DFT results

We ran DFT (r2SCAN) on KRbSe [F-43m] (remark: without LO-TO splitting) and found that its highest zone-center phonon frequency is 111 cm⁻¹.

We ran DFT (r2SCAN) on SnSrF6 [R-3] and found that its mean electron effective mass is 0.61 electron masses.

When Mg4RbSb3 [P4/mmm] is calculated with hybrid DFT (HSE06) (remark: doubtful: it includes the strain energy of another functional's geometry), the formation energy is -0.6 eV per atom.

We ran PET-MAD-S 1.6 (machine-learned potential) on In2GeS [R-3m] and found that its bulk modulus is 60 GPa.

We ran B3LYP+SOC on Al2O3 (aluminum oxide) [Pnma] and found that its calculated band gap is 5.7 eV. As measured, Al2O3 (R-3c) has a band gap of 9.57 eV (at an unstated temperature, by vacuum ultraviolet spectroscopy).

We ran hybrid DFT (HSE06) on ZrTl2Br6 [C2/m] (remark: without LO-TO splitting) and found that its highest zone-center phonon frequency is 220 cm⁻¹.

We ran PET-OMAD-S (machine-learned potential) on Mo2ZrN [P4/nmm] and found that its elastic constant C44 is 92.79 GPa, its Poisson's ratio (Hill average) is 0.294, its longitudinal speed of sound in a polycrystal is 6.698 km/s, its transverse speed of sound in a polycrystal is 3.617 km/s and its elastic Debye temperature is 502.5 K.

When Ni3Mn [R-3m] is calculated with HSE12, the calculated band gap is 0.0 eV. When Ni3Mn (ordered fcc, Pm-3m) is measured, the band gap is 0 eV (metallic, no gap).

When KPbSb [P63mc] is calculated with DFT (LDA), the volume is 35 Å³ per atom.

When Ni4CaS4O4 [C2/m] is calculated with DFT-PBEsol, the mean distance from O to its 3 nearest neighbours is 1.882 Å and the mean distance from S to its 3 nearest neighbours is 2.228 Å.

We ran r2SCAN+rVV10 on VMoSe2Te2 [P3m1] and found that its net magnetic moment is 0.2 μB per atom.

When RuAgZn2 [P4/mmm] (on the lattice of RuCuZn2) is calculated with DFT-PBEsol, the density of states within about 0.2 eV of the Fermi level is 0.355 states/eV per atom, the Drude plasma energy (mean over directions) is 5.308 eV, the Drude plasma energy (in the basal plane) is 5.648 eV, the Drude plasma energy (along c) is 4.552 eV, the resistivity times mean free path, ρλ (mean over directions) is 11.29 10⁻¹⁶ Ω m² and the resistivity times mean free path, ρλ (in the basal plane) is 9.677 10⁻¹⁶ Ω m².

When InCdPSe [R3m] is calculated with B3PW91, the calculated band gap is 1.6 eV.

We ran DFT-PBEsol on Ga5N4P [Imm2] (remark: without LO-TO splitting) and found that its highest zone-center phonon frequency is 648 cm⁻¹.

We ran rVV10 on ZrSe3 (zirconium triselenide) [P2_1/m] (uniaxial [010] strain of +2%, laterally clamped) and found that its calculated band gap is 0.3 eV. In the lab, unstrained ZrSe3 (ZrSe3 type, P21/m) shows an optical gap of 1.25 eV.

When LiInO2 (lithium indium oxide) [R-3m] is calculated with MACE-MPA-0+D3(BJ) (machine-learned potential), the volume is 11 Å³ per atom.